First-principles data

Calculations on KSnSbI$_{6}$ (P312) with r2SCAN+rVV10 yield an atomic volume of 44.4 Å³ per atom.

Calculations on HfO2 (P-3m1) with r2SCAN+rVV10 yield an atomic volume of 13.7 Å³ per atom. When HfO2 (P21/c) is measured, the volume is 11.53 Å³/atom (diffraction).

With r2SCAN+rVV10, we obtain for RbAlSi (P6$_{3}$/mmc) an atomic volume of 30.0 Å³ per atom.

With DFT-r2SCAN, we obtain for SrCaCoN$_{2}$ (C2/m) an atomic volume of 17.1 Å³ per atom.